α-KNO3 (Pnma): calculated and measured properties

### Static dielectric constant
| source | value | notes |
|---|---|---|
| RPBE | 5.73 | calculated |
| r²SCAN0 | 4.14 | calculated |
| revPBE+D3 | 4.61 | calculated |
| HSEsol | 4.52 | calculated |
| DFT-LDA | 4.23 | calculated |
| r²SCAN+rVV10 | 4.02 | calculated |
| PBE0 | 4.67 | calculated |
| GGA-PBEsol | 4.77 | calculated |
| r²SCAN+D4 | 4.11 | calculated |
| PBE+D3 | 4.49 | calculated |
| HSE06 hybrid DFT | 4.64 | calculated |
| GGA-PBE | 4.96 | calculated |
| r2SCAN meta-GGA | 4.2 | calculated |
| B3LYP | 4.71 | calculated |
| measured | 5 | niter |
| measured | 4.37 | powder, 293 K, radio-frequency dielectric measurement |
| measured | 4.99 | 291 K, at 63 MHz, powder value converted to compact solid, high-frequency powder measurement |

### Shear modulus
| source | value | notes |
|---|---|---|
| r2SCAN meta-GGA | 9 GPa | calculated |
| r²SCAN+rVV10 | 10 GPa | calculated |
| measured | 7.17 GPa | - |

### Poisson's ratio
| source | value | notes |
|---|---|---|
| r2SCAN meta-GGA | 0.3 | calculated |
| measured | 0.32 | - |